Computed values

MoO3, two-dimensional (2D) nanosheet, +0.5% biaxial strain in its plane by PBEsol => energy relative to the unstrained cell 0.272 meV/atom, mean in-plane stress, positive in tension 0.849 N/m
Sr2HfRuO6 [I4/m, No. 87], -2% biaxial strain in the (100) plane by RPBE => net moment 0.20 μB per atom
LiPd7 [Fm-3m] by LDA => shear modulus (Hill average) 63.16 GPa, Young's modulus (Hill average) 171.3 GPa, elastic constant C11 250.8 GPa, elastic constant C12 172.1 GPa, elastic constant C44 86.74 GPa, Poisson's ratio (Hill average) 0.356
CoV2C2 [Pnnm, No. 58] by PBE => lattice constant a 6.933 Å, lattice constant b 8.574 Å, lattice constant c 3.002 Å
wurtzite GaP [P63mc], at 2 GPa by LAK => volume 20.6 Å³ per atom [measured: GaP (F-43m) at ambient pressure: volume 20.24 Å³/atom (diffraction)]
Sn2Si3C5 [R3m, No. 160], +1% biaxial strain in the (10-10) plane by PBEsol => hole mass (harmonic mean over directions) 0.462 m_e, energy relative to the unstrained cell 3.130 meV/atom, mean in-plane stress, positive in tension 4.046 GPa
InAlN2 [Cm, No. 8], -1.5% uniaxial strain along [010] by PET-OMat-S (machine-learned potential) => volume 13.0 Å³ per atom
Al2SeS, two-dimensional (2D) nanosheet by LDA => energy of formation -0.79 eV per atom
K2TeBr6 [Fm-3m, No. 225], at 2 GPa by GLLB-SC => mean electron mass 0.36 electron masses
ScInO3 [R3c, No. 161], +1% biaxial strain in the (10-10) plane, other dimensions held by MACE-MPA-0 (machine-learned potential) (remark: without LO-TO splitting) => top optical phonon 588 cm⁻¹
Zn3SeTe2 [I-4m2, No. 119] by LDA => hole mass (harmonic mean over directions) 0.182 m_e, shear modulus (Hill average) 26.94 GPa, Young's modulus (Hill average) 70.32 GPa, elastic constant C11 103.6 GPa, elastic constant C12 29.24 GPa
Ba2ZrTaO6 [P4/mmm] by PBE => volume 14.6 Å³ per atom
Ba2TiRuO6 [P4/mmm, No. 123] by PBEsol => volume 12.5 Å³ per atom
TiSi2O6 [C222, No. 21], +1.5% biaxial strain in the (001) plane by RPBE (remark: doubtful) => mean electron mass 3.45 electron masses
BaCd2P2 [P-3m1, No. 164] by PBE => lattice constant a 4.446 Å, lattice constant c 7.596 Å, density 5.416 g/cm³, mean distance to the nearest neighbour 2.800 Å [measured: a = 4.402 Å (powder, Guinier X-ray diffraction)]
W2Mo2S3Te5 [Pm] by LDA (remark: doubtful: it includes the strain energy of another functional's geometry) => energy of formation -0.49 eV per atom